{"compound": "orthorhombic Cu2Ti4SbP5", "space_group": "Fmm2", "method": "HSE06", "formation energy [eV/atom]": -0.59}
{"compound": "monoclinic ReWCr10", "space_group": "C2/m", "method": "WC", "calculated band gap [eV]": 0.00}
{"compound": "monoclinic NaHClBr", "space_group": "Cm", "system": "ε_biax = +1.5% in the (100) plane, all other strains zero", "method": "HSE06", "calculated smallest direct gap [eV]": 5.632}
{"compound": "sulvanite-type Cu3VTe4", "method": "HSE06", "calculated smallest direct gap [eV]": 1.367}
{"compound": "tetragonal MoAuZn", "space_group": "P4mm", "method": "r2SCAN", "resistivity times mean free path, ρλ (along c) [10⁻¹⁶ Ω m²]": 14.04}
{"compound": "hexagonal Sr2In2PAs", "space_group": "P-6m2", "system": "cell parameters taken from Sr2Au2PAs", "method": "HSE12+SOC", "density of states within about 0.2 eV of the Fermi level [states/eV per atom]": 0.385}
{"compound": "orthorhombic RbKAuP", "space_group": "Ama2", "method": "r2SCAN", "mean electron effective mass [m_e]": 0.36}
{"compound": "Pb3CdSnS5", "space_group": "R3m", "system": "+0.5% uniaxial strain along [0001]", "method": "PBEsol", "volume [Å³/atom]": 24.0}
{"compound": "Cs2Li4Br3Cl3", "space_group": "I222", "method": "PBEsol", "shear modulus (Hill average) [GPa]": 9.18, "Young's modulus (Hill average) [GPa]": 23.95, "highest zone-centre vibration of the computed cell [cm⁻¹]": 383.4, "energy of mixing from CsLi2Br3 and CsLi2Cl3 in the P-4m2 structure [meV/atom]": 3.790, "Poisson's ratio (Hill average)": 0.304, "longitudinal speed of sound in a polycrystal [km/s]": 3.140}
{"compound": "Gd2La2O3N", "space_group": "Pm", "method": "HSE06", "calculated band gap [eV]": 0.00}
{"compound": "rhombohedral In4GaAs3Sb2", "space_group": "R3m", "system": "ε_biax = +0.5% in the (11-20) plane", "method": "r²SCAN+rVV10", "volume [Å³/atom]": 29.8}
{"compound": "NaLa2NbO6", "space_group": "R3", "method": "r2SCAN", "volume [Å³/atom]": 14.1}
{"compound": "monoclinic MoTa2VC2", "space_group": "Pm", "method": "r2SCAN", "volume [Å³/atom]": 12.7}
{"compound": "Ti4CuZn", "space_group": "P4/mmm", "method": "PBEsol", "density of states within about 0.2 eV of the Fermi level [states/eV per atom]": 0.884, "shear modulus (Hill average) [GPa]": 49.13, "Young's modulus (Hill average) [GPa]": 130.8, "elastic constant C11 [GPa]": 193.6, "elastic constant C12 [GPa]": 67.61, "elastic constant C13 [GPa]": 122.7}
{"compound": "monoclinic Ga2SSe2", "space_group": "Cc", "method": "PET-OMAD-S+D3(BJ) (machine-learned potential)", "bulk modulus [GPa]": 39}
{"compound": "rhombohedral Sc2SeS", "space_group": "R-3m", "method": "HSE06", "remark": "doubtful: it includes the strain energy of another functional's geometry", "formation energy [eV/atom]": -1.92}
{"compound": "AgAlO2", "space_group": "P63/mmc", "system": "+0.75% biaxial strain in the (11-20) plane", "method": "r2SCAN", "remark": "without LO-TO splitting", "highest zone-center phonon frequency [cm-1]": 796, "observed": "unstrained AgAlO2 (3-layer polytype, R-3m): highest zone-centre phonon = 711 cm⁻¹ (powder, Raman)"}
{"compound": "tetragonal MgZnO2", "space_group": "P-4m2", "system": "ε_biax = +2% in the (001) plane", "method": "B3LYP", "calculated band gap [eV]": 3.86, "observed": "Mg0.5Zn0.5O (alloy): band gap = 4.5 eV (film)"}
{"compound": "cubic TaNi2Al", "space_group": "Fm-3m", "system": "cell parameters taken from TaNi2Ga", "method": "r2SCAN", "net magnetic moment [μB/atom]": 0.00}
{"compound": "rhombohedral Na3LuBr6", "space_group": "R3", "method": "r2SCAN", "volume [Å³/atom]": 30.3}
{"compound": "tetragonal YCuOSe", "space_group": "P4/nmm", "method": "LDA", "shear modulus (Hill average) [GPa]": 43.72, "Young's modulus (Hill average) [GPa]": 114.5, "elastic constant C11 [GPa]": 205.2, "elastic constant C12 [GPa]": 62.15, "elastic constant C13 [GPa]": 68.48}
{"compound": "tetragonal BaMnPF", "space_group": "P4/nmm", "method": "optPBE-vdW", "volume [Å³/atom]": 19.0, "observed": "volume = 20.75 Å³/atom (293 K, diffraction)"}
{"compound": "CaCuSb", "space_group": "P63/mmc", "method": "MS0", "volume [Å³/atom]": 23.3, "observed": "volume = 23.29 Å³/atom (diffraction)"}
{"compound": "tetragonal zircon BiVO4", "space_group": "I41/amd", "system": "-0.8% biaxial strain in the (001) plane", "method": "HSE06", "calculated band gap [eV]": 3.65}